{"compound": "Cd2Ge", "space_group": "Fm-3m", "method": "DFT-PBEsol", "density of electronic states g(E) within roughly 0.2 eV on either side of the Fermi level [states/eV per atom]": 0.247, "mean carrier speed at the Fermi energy [10⁵ m/s]": 9.458, "G_Hill [GPa]": 11.10, "E_Hill [GPa]": 31.25, "C11 [GPa]": 68.78, "C12 [GPa]": 50.09}
{"compound": "orthorhombic bismuth sulfide", "system": "-1.6% [001] uniaxial strain", "method": "PET-OMat-S+D3(BJ) (machine-learned potential)", "volume per atom [Å³/atom]": 24.0, "measured": "unstrained Bi2S3 (Pnma): volume = 25.11 Å³/atom (diffraction)"}
{"compound": "NaS", "space_group": "R3m", "method": "HSEsol", "calculated minimum direct band gap [eV]": 2.148}
{"compound": "Sc2InY2N5", "space_group": "C2/m", "method": "DFT-r2SCAN", "remark": "without LO-TO splitting", "ω_max(Γ) [cm^-1]": 602}
{"compound": "Li2SiS3", "space_group": "Cc", "method": "DFT-PBEsol", "lowest zone-center optical phonon frequency (negative if imaginary) [cm^-1]": 90.58, "orientationally averaged electronic relative permittivity εr,∞": 4.471, "polarization-averaged long-wavelength refractive index": 2.114}
{"compound": "YRhC2", "space_group": "Amm2", "system": "-1% [010] uniaxial strain", "method": "OFR2", "remark": "doubtful", "mean carrier speed at the Fermi energy [10⁵ m/s]": 3.429}
{"compound": "strontium stannate (SrSnO3)", "space_group": "Imma", "system": "shear strain of +0.75% between the [010] and [100] directions", "method": "DFT-HSE06", "calculated energy band gap [eV]": 3.47, "measured": "unstrained SrSnO3 (orthorhombic perovskite, Pnma): band gap = 4.27 eV (indirect)"}
{"compound": "Mg2HfZn3", "space_group": "P4/mmm", "method": "PET-MAD-S 1.6 (machine-learned potential)", "formation enthalpy [eV/atom]": -0.15}
{"compound": "SnSiP2", "space_group": "I-42d", "method": "DFT-r2SCAN", "density of electronic states g(E) within roughly 0.2 eV on either side of the Fermi level [states/eV per atom]": 0.116}
{"compound": "Hg4SSeTe2", "space_group": "I-42m", "system": "-2.4% uniaxial strain along [110]", "method": "optB88-vdW", "volume per atom [Å³/atom]": 32.3}
{"compound": "rutile-type ruthenium dioxide", "system": "biaxial ε∥ = +2%, (110) plane", "method": "DFT-r2SCAN", "ρ(300 K) [μΩ-cm]": 32.1, "measured": "unstrained RuO2 (rutile, P42/mnm): resistivity = 35 μΩ cm (single crystal, 295 K)"}
{"compound": "CuAu-ordered GaAlN2", "system": "shear strain of +3.38% between the [100] and [001] directions", "method": "DD-r2SCANH", "calculated energy band gap [eV]": 4.70}
{"compound": "HfVSi2O7", "space_group": "C2", "system": "at 4.5 GPa", "method": "DFT-PBEsol", "magnetization M [μB per atom]": 0.27}
{"compound": "TaZnGaAl", "space_group": "I-4m2", "method": "HISS", "lowest zone-center optical phonon frequency (negative if imaginary) [cm^-1]": 119.3}
{"compound": "Mn2CSb", "space_group": "P63/mmc", "method": "DFT-r2SCAN", "volume per atom [Å³/atom]": 13.7}
{"compound": "SrAg3AlGa", "space_group": "P63/mmc", "method": "DFT-PBEsol", "bulk elastic modulus [GPa]": 74}